[MACE-MPA-0 (machine-learned potential)] Sr2CaTi2O7 in I4mm: volume = 12.9 A^3/atom
[DFT-PBE] CHf₂N in P4/mmm, ε_biax = +2% in the (100) plane: volume = 12.5 A^3/atom
[DFT (r2SCAN)] hexagonal Na3Sb in P63/mmc: volume = 29.0 A^3/atom; vs lab value: volume 29.48 Å³/atom (diffraction)
[DFT-PBEsol] La2FeAlO6 in P4/mmm, at 20 GPa: volume = 10.0 A^3/atom
[DFT-PBE] AsGaInSb in Pmm2, +2.4% [100] uniaxial strain: volume = 30.2 A^3/atom
[PET-MAD-S 1.6 (machine-learned potential)] fluorite-type CoSi2 in Fm-3m: volume = 12.5 A^3/atom; vs lab value: volume 12.87 Å³/atom (diffraction)
[CHGNet 0.3.0+D3(BJ) (machine-learned potential)] Mo₂SSe₇W₂ in Cm, ε_biax = -1.5% in the (100) plane: volume = 19.2 A^3/atom
[rev-vdW-DF2] AsIW in Pm, ε_biax = -3% in the (001) plane: volume = 22.4 A^3/atom
[DFT (r2SCAN)] ordered Zr₀.₂₅Ti₀.₇₅Si in Pm, at 2 GPa: volume = 15.3 A^3/atom
[LAK] O₄SiZr in F-43m: volume = 23.4 A^3/atom; vs lab value: O4SiZr (I41/amd): volume 10.99 Å³/atom (diffraction)
[DFT-PBEsol] zinc-blende CdTe in F-43m, +2% biaxial strain in the (111) plane: volume = 34.7 A^3/atom; vs lab value: unstrained CdTe (F-43m): volume 34.01 Å³/atom (diffraction)
[DFT-PBEsol] Ta2WSi6 in C222: volume = 14.0 A^3/atom
[DFT-PBE] ordered Sn₁.₅Ge₀.₅C in P3m1: volume = 21.1 A^3/atom
[WC] CuMg₂O₄Zn in R3m: volume = 9.5 A^3/atom
[PET-MAD-S 1.6 (machine-learned potential)] CN₃Zr₆ in R3, +2.25% [0001] uniaxial strain: volume = 14.9 A^3/atom
[CHGNet 0.3.0 (machine-learned potential)] O₆Pb₂SnTi in P4/mmm: volume = 13.4 A^3/atom
[EAM (force field)] PtAgCu3 in Cm: volume = 13.3 A^3/atom
[DFT-PBEsol] GeHf₄O₁₆Si₂Sn in P-4m2, +1.6% [001] uniaxial strain: volume = 11.5 A^3/atom
[DFT (LDA)] F₈PbSnSr₂ in P4mm: volume = 15.0 A^3/atom
[DFT-PBEsol] K₃Nb₂O₉Ta in Amm2, ε_biax = +1.5% in the (100) plane: volume = 13.1 A^3/atom
[CHGNet 0.3.0 (machine-learned potential)] O₁₂Pb₂SnSr₂Ti₂Zr in I4mm: volume = 13.5 A^3/atom
[DFT-PBE] ordered GaAs₀.₆Sb₀.₄ in R3m, ε_biax = -0.5% in the (0001) plane: volume = 26.1 A^3/atom
[DFT-PBEsol] AgLiSe in P4/nmm (remark: doubtful: the k-mesh, or the interpolation on it, may be too coarse): volume = 17.2 A^3/atom
[CHGNet 0.3.0 (machine-learned potential)] Ga₂La in P6/mmm: volume = 23.8 A^3/atom; vs lab value: volume 23.71 Å³/atom (diffraction)
[DFT-PBEsol] ordered In₀.₇₅Ga₀.₂₅N in R3m: volume = 14.5 A^3/atom
[revPBE+D3(BJ)] CdO₄Sn₂Zn in Pmm2, at 6 GPa (remark: doubtful: it relaxed to a cell whose proportions differ from the given one's by over 8%): volume = 14.4 A^3/atom
[PET-MAD-S 1.6 (machine-learned potential)] hexagonal InGaO3 in P63/mmc, at 3 GPa: volume = 11.3 A^3/atom; vs lab value: InGaO3 (P63/mmc) at ambient pressure: volume 11.42 Å³/atom (diffraction)
[DFT-PBE] TaWO4 in Cmmm: volume = 11.6 A^3/atom
[non-SCC DFTB (tight binding)] SiO2 in P6222, +2.4% biaxial strain in the (0001) plane: volume = 13.2 A^3/atom; vs lab value: unstrained SiO2 (P6222): volume 13.23 Å³/atom (diffraction)
[SevenNet-l3i5 (machine-learned potential)] NaO3I in P213: volume = 16.4 A^3/atom; vs lab value: NaO3I (Pna21): volume 14.94 Å³/atom (diffraction)
[DFT-PBE] Sr2HfZrO6 in Pmm2: volume = 14.4 A^3/atom
[DFT-PBE] CO₃Sr in Pnma: volume = 14.9 A^3/atom; vs lab value: volume 12.76 Å³/atom (diffraction)